DFT results

PBEsol run on VMnAlC (space group P3m1), P3m1 order with 33% unlike pairs (remark: doubtful: it includes the strain energy of another functional's geometry) finished: formation energy from the elements = -0.38 eV atom⁻¹
PBE run on zinc-blende GaAs (space group F-43m), +4.5% uniaxial strain along [110] finished: ρ_calc = 4.935 g/cm3, mean nearest-neighbor separation = 2.491 Å, shortest As–neighbor distance in the first coordination shell = 2.491 Å, distance from arsenic to the furthest atom in its first coordination sphere = 2.532 Å, mean transverse normal strain = -0.940 % [experiment: unstrained GaAs (F-43m): density 5.32 g/cm³ (semi-insulating)]
PBE+D3(BJ) run on Nb1 S4 Ti1 (space group P-6m2) finished: formation energy from the elements = -1.21 eV atom⁻¹
SevenNet-0 (machine-learned potential) run on hafnium titanate (space group P-42_1m) finished: volume = 11.7 Å^3/atom
LDA run on Cd2 Mn1 O4 (space group Fmmm) finished: theoretical energy band gap = 0.00 eV
MACE-MPA-0 (machine-learned potential) run on La1 O6 Rb1 Si2 (space group P4/mmm) finished: lowest zone-centre optic mode frequency (negative when imaginary) = 139.9 1/cm
PBEsol run on As1 Ga1 N1 Sc1 (space group P3m1) finished: ρ_calc = 4.731 g/cm3, mean nearest-neighbor separation = 2.114 Å, lattice parameter along the a axis = 3.751 Å, lattice parameter c = 5.865 Å, average distance from the Sc site to its 3 nearest neighbors = 2.173 Å
PBE run on zinc metasilicate (space group Ibam), Ibam starting geometry finished: volume = 14.4 Å^3/atom [experiment: ZnSiO3 (C2/c): volume 11.05 Å³/atom (diffraction)]
PBEsol run on Mg3 P1 Sb1 (space group P3m1), external pressure of 4 GPa finished: (V − V0)/V0 = -6.478 %
PBEsol run on SnGe2Si3N8 (space group C2/m) (remark: doubtful) finished: average ε∞ = 6.272
MACE-MPA-0 (machine-learned potential) run on Cu1 O3 W1 (space group Pm-3m) finished: volume = 12.5 Å^3/atom
revTPSS run on zincblende SiGe (space group F-43m), external pressure of 1 GPa (remark: without LO-TO splitting) finished: highest optical phonon frequency at Γ = 414 1/cm [experiment: Si0.5Ge0.5 (diamond-type random alloy, Fd-3m): highest zone-centre phonon 490 cm⁻¹ (film, 300 K, Raman scattering)]
PBE run on Fe1 Li2 Te2 (space group P-4m2), AFM stacking of FM (100) layers (remark: doubtful) finished: near-Fermi-level density of states (DOS, window half-width ≈ 0.4 eV) = 0.617 states/eV per atom
LAK run on alpha-Ga2O3 (space group R-3c), +2.4% biaxial strain in the (0001) plane, other dimensions held finished: theoretical minimum vertical band gap = 3.481 eV [experiment: unstrained Ga2O3 (corundum, R-3c): smallest direct gap 5.32 eV]
PBE run on CaHg2Sb2 (space group I4/mmm), at 4 GPa finished: near-Fermi-level density of states (DOS, window half-width ≈ 0.2 eV) = 0.451 states/eV per atom
PET-MAD-S 1.6 (machine-learned potential) run on Cu1 F3 Mg1 (space group P2/m) finished: volume = 12.3 Å^3/atom